Crystal & Symmetry & System & experiment & Functional & Result \\
\hline
ordered Sr₀.₅Ba₀.₅S₀.₅Se₀.₅ & R3m & - & - & revM11 & computed minimum direct band gap 8.181 eV \\
Ca₆O₈Zr & Fm-3m & - & - & RS-DDH & computed minimum direct band gap 6.866 eV \\
H₂K₂S & I4/mmm & - & - & DSH & computed minimum direct band gap 6.219 eV \\
InGa5BAs7 & R3m & +3% uniaxial strain along [0001] & - & HISS & computed minimum direct band gap 0.378 eV; E_strained − E_unstrained 10.11 meV per atom; uniaxial stress σ (positive in tension) 4.901 GPa \\
potassium bismuth double tungstate & I-4 & lattice parameters set to AgBiW₂O₈ values & - & HSE06 & computed minimum direct band gap 4.705 eV \\
CdInGaSe2Te2 & C2 & at 1 GPa & - & HISS & computed minimum direct band gap 2.128 eV \\
MgZnO2 & C2/m & -2% uniaxial strain along [010] & MgZnO2 (alloy, P63mc): band gap 4.5 eV (film) & PBEsol & computed minimum direct band gap 2.442 eV \\
w-boron nitride & P6₃mc & -1.2% uniaxial deformation along [1-100] & BN (hexagonal layered, P63/mmc): smallest direct gap 6.36 eV (film, 300 K, photocurrent excitation spectroscopy) & GFN1-xTB (tight binding) & computed minimum direct band gap 9.607 eV \\
AlB₃GaN₅ & R3m & - & - & BLYP+D3 & computed minimum direct band gap 3.575 eV \\
ordered LaIn₀.₅Ga₀.₅O₃ & R-3 & - & - & HSE06 & computed minimum direct band gap 5.053 eV \\
delafossite copper indium oxide & R-3m & +1% uniaxial deformation along [0001] & - & GW (G₀W₀@PBEsol) & computed minimum direct band gap 1.865 eV \\
Na2PtI6 & R-3 & +1.5% uniaxial strain along [11-20] & - & HSE06+D3(BJ) & computed minimum direct band gap 1.995 eV; E_strained − E_unstrained 0.503 meV per atom; uniaxial stress σ (positive in tension) 0.326 GPa \\
PtSSe & C2/m & (100) biaxial strain, ε_∥ = +2.4%, ε_⊥ = 0 & - & LDA & computed minimum direct band gap 0.760 eV \\
C₃Lu₂N₆ & R-3c & +1.6% uniaxial deformation along [1-100] & - & r2SCAN & computed minimum direct band gap 4.579 eV \\
ordered In₀.₅Ga₀.₂₅Al₀.₂₅Sb & P-4m2 & - & - & HSE06 & computed minimum direct band gap 0.759 eV \\
Be₄OSe₃ & P-43m & -1% uniaxial deformation along [110] & - & PBEsol & computed minimum direct band gap 1.482 eV \\
RbBrF2 & P63/mmc & +2% biaxial strain in the (0001) plane, other dimensions held & - & r2SCAN & computed minimum direct band gap 3.438 eV \\
tantalum(V) oxide & Cmmm & +4.5% [001]/[100] shear strain & unstrained Ta2O5 (Amm2): band gap 4.0 eV (powder, diffuse reflectance) & DSH & computed minimum direct band gap 5.162 eV \\
O₆PbSrW & P312 & - & - & SCAN0 & computed minimum direct band gap 3.814 eV \\
Cu₂O₂Pb & C2/c & - & band gap 1.7 eV (powder, optical measurement) & WC & computed minimum direct band gap 0.801 eV \\
F₆SrTh & R-3 & - & - & HSE06 & computed minimum direct band gap 8.741 eV \\
CuHg₂InTe₄ & Cm & - & - & HSE06 & computed minimum direct band gap 0.397 eV \\
AsF₆NS₂ & C2/m & under 0.5 GPa & - & HSE06+D3(BJ) & computed minimum direct band gap 3.392 eV \\
sodium tin tribromide & Cmc2₁ & +1% biaxial strain parallel to (010) & - & GLLB-SC & computed minimum direct band gap 3.910 eV \\